La₃SnO₂ in I4/mmm; SG4; density of states within about 0.4 eV of the Fermi level 0.452 states/eV per atom
Sc₂Ir₅B₂Si in P4/mbm, neutral antisite Sc on the Ir sublattice (4-fold site), 40-atom cell; GGA-PBEsol; density of states within about 0.4 eV of the Fermi level 0.281 states/eV per atom
NiCu₇ in P2/m, neutral Cu monovacancy (site 4 of 5), 32-atom cell; r²SCAN; density of states within about 0.4 eV of the Fermi level 0.448 states/eV per atom
Ga₇Al₇O₁₂F₂ in R-3, far pair; TM; density of states within about 0.4 eV of the Fermi level 0.099 states/eV per atom
TiHf₄NbC₆ in P3m1, P substitutional on C (site 1 of 6), 1 in 24; r2SCAN-L (remark: doubtful); density of states within about 0.4 eV of the Fermi level 0.196 states/eV per atom
Co2FeAl in Fm-3m; OFR2; density of states within about 0.4 eV of the Fermi level 0.287 states/eV per atom; spin polarisation near the Fermi level 41.77 %; largest spin moment on one atom 2.756 μB; vs expt.: CoFe0.5Al0.5 (Pm-3m): ordered moment = 2.68 μB (film, 10 nm, for Fe, 300 K, XMCD sum rules)
Y₂PtNi₃Si₄ in P-4m2, Bi substitutional on Si (site 1 of 3), 1 in 16; GGA-PBEsol; density of states within about 0.4 eV of the Fermi level 0.478 states/eV per atom
Co3NiGe8 in C2, neutral Ge interstitial, 36-atom cell; LDA; density of states within about 0.4 eV of the Fermi level 0.360 states/eV per atom